Simulation summary

compound & symmetry & system & measured & theory & remark & result \\
\hline
TaMnCoAl & F$\bar{4}$3m, #216 & - & - & DFT (r2SCAN) & - & lowest optical phonon at the zone centre (negative if imaginary) 214.4 cm⁻¹; mean lattice thermal conductivity at 300 K 26.75 W/(m K); mean lattice thermal conductivity at 300 K with a single isotope of each element 26.75 W/(m K) \\
Hf3Se & Cmcm & - & - & DFT (r2SCAN) & - & volume 20.0 Å³ per atom \\
Ba2Sr2Ti2Te7Se & P1 & - & - & DFT (PBEsol) & doubtful & static dielectric constant 16.4 \\
BaMn$_2$Bi$_2$ & P$\bar{3}$m1, #164 & - & BaMn2Bi2 (ThCr2Si2-type, I4/mmm): ordered moment 3.83 μB (single crystal, for Mn, 4 K, single-crystal neutron diffraction) & WC & not the ground state & density of states within about 0.2 eV of the Fermi level 0.842 states/eV per atom; spin polarisation near the Fermi level -58.42 %; largest spin moment on one atom 4.315 μB \\
ZrInSeS & R3m, #160 & - & - & DFT-LDA & - & density of states within about 0.2 eV of the Fermi level 0.449 states/eV per atom; mean Fermi velocity 4.524 10⁵ m/s \\
SrAuGe & P-6m2 & - & - & DFT (PBEsol) & - & density 8.182 g/cm³; mean distance to the nearest neighbour 2.827 Å; lattice constant a 4.467 Å; lattice constant c 4.196 Å; mean distance from the Sr site to its 12 nearest neighbours 3.324 Å \\
Pb$_2$SrS$_3$ & P$\bar{3}$m1, #164 & - & - & DFT (r2SCAN) & - & formation energy -1.26 eV per atom \\
Mo2BSn & P63/mmc & - & - & DFT (PBEsol) & - & elastic constant C33 312.2 GPa; elastic constant C44 117.3 GPa; Poisson's ratio (Hill average) 0.291; longitudinal speed of sound in a polycrystal 5.835 km/s; transverse speed of sound in a polycrystal 3.170 km/s; elastic Debye temperature 429.6 K \\
CuGaBr$_4$ & C2, #5 & - & - & DFT (r2SCAN) & - & calculated band gap 2.14 eV \\
MoAl & P4/mmm, #123 & - & - & DFT (PBEsol) & without LO-TO splitting & highest zone-center phonon frequency 338 cm⁻¹ \\
BeZn$_3$S$_4$ & R3m, #160 & +2.4% uniaxial strain along [1-100] & - & DFT (r2SCAN) & - & mean transverse strain -0.649 % \\
CuInSn & P6$_3$mc, #186 & on the lattice of AuInSn & - & AM05 & - & density of states within about 0.2 eV of the Fermi level 0.484 states/eV per atom \\